- Sn5C3 (space group Pmm2): DFT-PBE formation energy from the elements 0.85 eV atom⁻¹
- SnPbI4 (space group P2/m): PBE0 calculated lowest direct bandgap 3.274 eV
- NiCo2Fe3 (space group P4/mmm): DFT-PBE density of states N(E) averaged over approximately E_F ± 0.2 eV 1.021 states/eV per atom, spin polarization near E_F -72.80 %, largest on-site spin moment 2.758 Bohr magnetons
- alpha-cristobalite-type carbon dioxide, under 9 GPa: DFT (LDA) volume per atom 6.9 A^3/atom; vs expt.: CO2 (Pa-3) at ambient pressure: volume 14.82 Å³/atom (150 K, diffraction)
- PbSi3Ge4 (space group Amm2): DFT-PBE volume per atom 24.5 A^3/atom
- ordered Ga0.5Al0.5P0.375As0.625 (space group Pm), +0.8% strain applied along the [010] axis: RPBE calculated bandgap 1.24 eV
- AlAuNBr (space group R3m): MACE-MPA-0 (machine-learned potential) (remark: doubtful: it includes the strain energy of another functional's geometry) formation energy from the elements 0.17 eV atom⁻¹
- NiSi3P4 (space group I-42m), -0.75% biaxial strain in the (110) plane: DFT-PBEsol calculated bandgap 0.20 eV
- Y2AlBN4 (space group Pm): DFT-PBEsol (remark: doubtful) mean clamped-ion dielectric constant 8.356, polarization-averaged long-wavelength refractive index 2.891
- LiC (space group Immm): PBE+D3 calculated lowest direct bandgap 3.481 eV
- ordered W0.5Mo0.5GeSi (space group C2/m), biaxial ε_∥ = +1.5%, (010) plane: PET-OMAD-S (machine-learned potential) volume per atom 14.4 A^3/atom
- isoferroplatinum (FePt3): DFT-r2SCAN (remark: not the ground state) net magnetization 1.20 μ_B/atom; vs expt.: FePt3 (disordered, Fm-3m): saturation moment per atom 1 μB (disordered by plastic deformation, 24.9 at.% Fe)
- hcp osmium: DFT-PBEsol (remark: without LO-TO splitting) highest optical phonon frequency at Γ 222 cm-1
- Se (selenium) (space group P21/c): rev-vdW-DF2 volume per atom 29.4 A^3/atom; vs expt.: volume 28.47 Å³/atom (173 K, diffraction)
- ZrSi4C5 (space group I-4): PET-MAD-S 1.6 (machine-learned potential) formation energy from the elements -0.20 eV atom⁻¹
- WSiC2 (space group P3m1), -1.5% strain applied along the [11-20] axis: RPBE density of states N(E) averaged over approximately E_F ± 0.4 eV 0.335 states/eV per atom